Compound, Symmetry, Case, observed, Functional, Remark, Result
WMo3S8, Imm2, +3% biaxial strain in the (010) plane, -, PBE+D3(BJ), -, theoretical band gap 0.5 eV
CdZn4SSe4, R3m, +1.5% uniaxial strain along [0001], -, Stillinger-Weber (force field), -, volume 23 Å³/atom
cubic perovskite CsCaF3, Pm-3m, +1% biaxial strain in the (001) plane, -, MACE-MPA-0+D3(BJ) (machine-learned potential), -, "energy relative to the unstrained cell 1.220 meV/atom; mean in-plane stress, positive in tension 1.012 GPa"
PbAl2SnO6, R32, -, -, TPSS, -, density of states within about 0.2 eV of the Fermi level 0.055 states/eV per atom
ScAlO3 (scandium aluminate), P4/mbm, -, -, DFT-r2SCAN, -, electron effective mass 0.81 m_e
Mo4S4SeTe3, Pm, -, -, PBE+D3(BJ), -, hole mass (harmonic mean over directions) 1.276 m_e
CoNiSi4, P4/mmm, "(001) biaxial strain, ε = +0.5%", -, DFT-PBE, -, volume 13 Å³/atom
CdSnO3, C2/m, -, -, DFT-PBEsol, -, volume 14 Å³/atom
WCoCuAl, P4mm, -, -, DFT-PBEsol, -, volume 13 Å³/atom
CoWSi2, P4/mmm, -, -, optB86b-vdW, -, density of states within about 0.2 eV of the Fermi level 0.635 states/eV per atom; mean Fermi velocity 4.538 10⁵ m/s
CsCl-type RhIn, Pm-3m, -, -, PBEsol+SOC, -, density of states within about 0.2 eV of the Fermi level 0.583 states/eV per atom
HfTaV4, R-3m, "(11-20) biaxial strain, ε = -4.5%", -, TPSS, doubtful, density of states within about 0.4 eV of the Fermi level 1.297 states/eV per atom
tetragonal SrC2, I4/mmm, -, volume = 19.09 Å³/atom (diffraction), DFT-PBE, -, volume 19 Å³/atom
W2TaSi3, Cm, -, -, WC, doubtful: it includes the strain energy of another functional's geometry, formation energy -0.3 eV/atom
TaSe2 (tantalum diselenide), -, two-dimensional crystal, -, MACE-MPA-0 (machine-learned potential), -, lowest optical phonon at the zone centre (negative if imaginary) 130.2 cm⁻¹
Sr2TiN2Br2, I4/mmm, -, -, DFT-PBE, -, volume 21 Å³/atom
SnPbGe2, Pmm2, -, -, DFT-PBEsol, "doubtful: the k-mesh, or the interpolation on it, may be too coarse", density of states within about 0.2 eV of the Fermi level 0.468 states/eV per atom
LiPb2LaTi4O12, I4/mmm, -, -, DFT (LDA), -, volume 11 Å³/atom
ordered Sn0.25Si0.25Ge0.5, Pm, "(100) biaxial strain, ε = -0.75%", -, GFN1-xTB (tight binding), -, volume 25 Å³/atom
CoVO4, Cmmm, +2% biaxial strain in the (100) plane, -, LAK, -, density of states within about 0.2 eV of the Fermi level 0.287 states/eV per atom
LiTiZr2, Pmm2, under an applied pressure of 6 GPa, -, DFT-PBEsol, -, theoretical band gap 0.0 eV
rhombohedral antimony, R-3m, -, volume = 30.14 Å³/atom (diffraction), PET-OMAD-S (machine-learned potential), -, volume 30 Å³/atom
MnFePt6, P4/mmm, -, -, DFT-r2SCAN, -, volume 15 Å³/atom
L12 Pt3Sn, Pm-3m, "(110) biaxial strain, ε = -2.25%", unstrained Pt3Sn (Pm-3m): volume = 16.00 Å³/atom (diffraction), PW91, -, volume 17 Å³/atom